First-principles data

Li$_{2}$TlAlSe$_{4}$ (I$\bar{4}$), -3% (001) biaxial strain, out-of-plane dimension fixed by DD-PBE0 => calculated lowest direct bandgap 2.592 eV
La3YS6 (P3m1) by HSE06 => calculated lowest direct bandgap 3.132 eV
tellurantimony (Sb$_{2}$Te$_{3}$), uniaxially strained by -1.6% along [1$\bar{1}$00] by optB88-vdW (remark: doubtful: the gap is so narrow that the bands may be crossed or inverted) => calculated lowest direct bandgap 0.027 eV
TlNbOBr$_{4}$ (C2) by HSE06 => calculated lowest direct bandgap 2.106 eV
MgO (R3m) by HISS => calculated lowest direct bandgap 6.255 eV; vs experiment: MgO (rocksalt, Fm-3m): band gap = 7.77 eV (300 K)
KRhSe2 (R3m), +3% biaxial strain in the (0001) plane by PBEsol+SOC => calculated lowest direct bandgap 0.782 eV
MgAg$_{2}$GeSe$_{4}$ (I$\bar{4}$2m) by r2SCANh => calculated lowest direct bandgap 1.214 eV
Lu2O2Te (P-3m1), +0.5% biaxial strain in the (10-10) plane by DD-RSH-CAM+SOC => calculated lowest direct bandgap 1.081 eV
wurtzite BN, uniaxially strained by -3% along [11$\bar{2}$0] by DD-r2SCANH => calculated lowest direct bandgap 10.55 eV; vs experiment: BN (hexagonal (layered), P63/mmc): smallest direct gap = 6.42 eV (film, 300 K, photocurrent excitation spectroscopy)
Zn$_{4}$InGaO$_{7}$ (P6$_{3}$/mmc), biaxial ε$_{∥}$ = -1.2%, (11$\bar{2}$0) plane by PBE0 => calculated lowest direct bandgap 3.519 eV
CdHgSe$_{2}$ (I$\bar{4}$2d) by r²SCAN => calculated lowest direct bandgap 0.176 eV
In$_{5}$NP$_{3}$As (Imm2), uniaxially strained by -3% along [100] by HISS+SOC => calculated lowest direct bandgap 0.676 eV, energy difference ΔE with respect to the unstrained lattice 7.522 meV atom⁻¹, stress along the uniaxial loading direction (positive for tension) -3.527 GPa
HfThCl8 (I-4m2), +1.5% biaxial strain in the (110) plane by DD-RSH-CAM => calculated lowest direct bandgap 5.923 eV
SrAl4O7 (C2/c), +1% biaxial strain in the (001) plane by PBEsol+D3(BJ) => calculated lowest direct bandgap 3.670 eV; vs experiment: SrAl4O7 (C2/c): optical gap = 5.11 eV (powder, doped with 15% Dy3+, combustion synthesis, UV absorption)
Sc$_{2}$InAlN$_{4}$ (P2/m) by HSE06 => calculated lowest direct bandgap 2.687 eV
Al$_{2}$SeS (P3m1), in the Ga$_{2}$SeS lattice by BEEF-vdW => calculated lowest direct bandgap 2.247 eV
GaAl$_{2}$N$_{3}$ (P$\bar{3}$m1), strained +2.4% in shear between [0001] and [1$\bar{1}$00] by GLLB-SC => calculated lowest direct bandgap 5.689 eV; vs experiment: GaAl2N3 (alloy, P63mc): band gap = 4.87 eV (film, optical transmittance and reflectance)
LiSb$_{3}$O$_{4}$Br$_{2}$ (Amm2) by HSE06 => calculated lowest direct bandgap 3.500 eV
BaSn$_{2}$S$_{3}$ (I4/mmm) by PBEsol => calculated lowest direct bandgap 0.262 eV
CdGaSbSe (R3m), -3% (0001) biaxial strain, out-of-plane dimension fixed by r²SCAN => calculated lowest direct bandgap 0.645 eV
Sn$_{6}$SiO$_{8}$ (F$\bar{4}$3m) by optB86b-vdW+U => calculated lowest direct bandgap 1.706 eV
Cd5S3Te2 (I-4m2), -1.5% uniaxial strain along [001] by rev-vdW-DF2 => calculated lowest direct bandgap 0.345 eV
Mg2Hg2S3Se (R3m) by LDA => calculated lowest direct bandgap 0.263 eV
Be$_{2}$PN$_{3}$ (Cmc2$_{1}$), uniaxially strained by +1.5% along [001] by rMS-RPBEl => calculated lowest direct bandgap 5.438 eV
Na2LaBiTeS3 (Pm), -0.5% uniaxial strain along [001] by evGW@r2SCAN => calculated lowest direct bandgap 3.289 eV
In$_{3}$AlN$_{4}$ (Amm2) by HSE06 => calculated lowest direct bandgap 1.232 eV
Bi2S2Se (R3m) by rev-vdW-DF2 => calculated lowest direct bandgap 0.447 eV
RbLiHgTe2 (I-4m2) by PBEsol+D3(BJ) => calculated lowest direct bandgap 0.652 eV
SbNO (Cc) by B1WC => calculated lowest direct bandgap 2.988 eV
KRbLaYTe4 (P2/m), +1.6% biaxial strain in the (001) plane, other dimensions held by SOGGA => calculated lowest direct bandgap 1.392 eV
Cd3S2Se (R3m) by DD-r2SCANH => calculated lowest direct bandgap 1.951 eV
YIn2GaN4 (Pm) by r²SCAN => calculated lowest direct bandgap 1.068 eV